According to GGA-PBE, TaMoN2 [#164] has a N(E) within ~0.2 eV of EF of 0.402 states/eV per atom.

At the r²SCAN level, NiSi [#59] shows a V/N of 11 Å3/atom. As measured, NiSi (Pnma) has a volume of 12.09 Å³/atom (diffraction).

At the GGA-PBEsol level, TlLiNiF4 [I4mm] shows a V/N of 15 Å3/atom.

According to PBE+D3, KNa3In2Al2 [#115] (+1% uniaxial strain along [110]) has a N(E) within ~0.2 eV of EF of 0.201 states/eV per atom.

At the GGA-PBEsol level, a two-dimensional (2D) nanosheet of SnS2 shows a calculated minimum vertical band gap of 1.787 eV.

At the SevenNet-l3i5 (machine-learned potential) level, Ni2B [#140] shows a V/N of 9 Å3/atom. Experimentally, it has a volume of 8.82 Å³/atom (diffraction).

At the GGA-PBE level, Ba2InTaO6 [#123] shows a formation energy per atom of -2.6 eV/atom.

At the MACE-MPA-0 (machine-learned potential) level, rock-salt PbSe (+1% biaxial strain in the (111) plane) shows a V/N of 30 Å3/atom. As measured, unstrained PbSe (Fm-3m) has a volume of 28.67 Å³/atom (298 K, diffraction).